Computed values

In5Ga2P5As2 (R3m), at 3 GPa
functional: DD-RSH-CAM
calculated direct band gap: 1.089 eV

chalcostibite CuSbS2
functional: PET-OMat-S+D3(BJ) (machine-learned potential)
average lattice thermal conductivity at 300 K: 3.326 W/m-K
average κ_L at 300 K (isotopically pure): 3.339 W/m-K
expt.: thermal conductivity = 1.5 W/(m K) (300 K)

L12 TaCo3, (111) in-plane biaxial strain of +0.8%
functional: mBEEF
electronic DOS in a window of about ±0.2 eV centered on the Fermi energy: 0.629 states/eV per atom
mean Fermi velocity ⟨v_F⟩: 3.091 10⁵ m/s
total energy per atom referenced to zero strain: 2.280 meV per atom
mean biaxial stress (tension positive): 4.511 GPa

La2STeH2 (P-3m1, No. 164)
functional: PBEsol
average ε_∞: 9.046
static refractive index n(0) averaged over directions: 3.008
n_e − n_o: -0.022

Ni5InTe (P4/mmm, No. 123)
functional: PBEsol
formation enthalpy: -0.06 eV atom⁻¹

Hf2Zn (I4/mmm, No. 139)
functional: r2SCAN
e-ph resistivity at 300 K (I ∥ ab): 27.15 micro-ohm cm
c-axis ρ_e-ph at 300 K: 49.76 micro-ohm cm
electron-phonon coupling strength λ: 0.483
mean free path of electrons at 300 K: 4.392 nm

VRuCu2 (P4/mmm, No. 123)
functional: HISS
electronic DOS in a window of about ±0.2 eV centered on the Fermi energy: 0.484 states/eV per atom
mean Fermi velocity ⟨v_F⟩: 4.754 10⁵ m/s
G_H: 67.72 GPa
VRH-averaged elastic modulus E: 183.4 GPa
elastic stiffness c11: 281.5 GPa
elastic stiffness c12: 257.5 GPa

ScBiO4 (P2/c, No. 13)
functional: PBEsol
remark: without LO-TO splitting
highest-frequency Γ mode without LO–TO splitting: 649 1/cm

MoAl5 (Amm2, No. 38)
functional: SOGGA11
mean atomic volume: 15.9 Å³ per atom
expt.: MoAl5 (R-3c): volume = 15.47 Å³/atom (diffraction)

C40 VSi2 (P6_222, No. 180), (11-20) in-plane biaxial strain of +1%
functional: r2SCAN
mean atomic volume: 12.7 Å³ per atom
expt.: unstrained VSi2 (P6422): volume = 12.82 Å³/atom (diffraction)

In2Al (P4/mmm, No. 123)
functional: PBEsol
remark: doubtful
mean Fermi velocity ⟨v_F⟩: 9.954 10⁵ m/s

Ag2HgGeSSe3 (Cm), +1% biaxial strain in the (001) plane
functional: PBEsol
total energy per atom referenced to zero strain: 0.652 meV per atom
mean biaxial stress (tension positive): 0.416 GPa

BaIrRhO6 (P312, No. 149), uniaxial [0001] strain of +1%, laterally clamped
functional: LDA
electronic DOS in a window of about ±0.2 eV centered on the Fermi energy: 0.679 states/eV per atom
total energy per atom referenced to zero strain: 0.446 meV per atom
uniaxial stress (tension positive): 0.913 GPa

NbZr2TiN4 (Pmm2)
functional: PET-OMat-S (machine-learned potential)
mean atomic volume: 11.3 Å³ per atom

RbTlSe (R3m)
functional: PBEsol
electron effective mass m*: 0.56 m₀

Al2Te3 (Imm2, No. 44)
functional: PBEsol
θ_D^el: 198.7 K